We ran DFT (PBE) on calcium manganese oxide (CaMnO₃) (Pnma, no. 62) (antiferromagnetic order between adjacent (110) planes) and found that its magnetization M is 0.00 μB/atom.
We ran DFT (r2SCAN) on Mg14CuMnO16 (P4/mmm) (-1.6% biaxial strain in the (001) plane) and found that its calculated electronic band gap is 0.00 eV.
We ran GW (G₀W₀@PBE) on dimagnesium silicate (Mg₂SiO₄) (I4/mmm, no. 139) and found that its calculated minimum direct band gap is 6.488 eV. Measurements on Mg2SiO4 (forsterite, Pnma) find a band gap of 7.8 eV.
We ran GFN1-xTB (tight binding) on α-titanium (P6₃/mmc, no. 194) (under uniaxial strain of +3% in the [112̄0] direction) and found that its volume per atom is 18.5 Å3/atom. In the lab, unstrained Ti (P63/mmc) shows a volume of 17.66 Å³/atom (diffraction).
We ran DFT (PBEsol) on fluorite-type LuH2 (Fm-3m) (+0.75% biaxial strain in the (110) plane) and found that its N(E) within ~0.2 eV of E_F is 0.193 states/eV per atom, its average Fermi velocity is 7.173 10⁵ m/s, its E_strained − E_unstrained is 0.750 meV per atom and its average in-plane stress (tensile positive) is 1.565 GPa.
We ran MACE-MPA-0 (machine-learned potential) on Ti₂CuAl (Pmmm, no. 47) and found that its formation energy from the elements is -0.22 eV atom⁻¹.
We ran DFT (PBEsol) on Pt₄GeV (P6̄m2, no. 187) (+2.4% biaxial (0001) strain at constant perpendicular cell length) and found that its magnetization M is 0.24 μB/atom.
We ran PET-OMat-S (machine-learned potential) on SiSn (P63/mmc) and found that its formation energy from the elements is 0.39 eV atom⁻¹.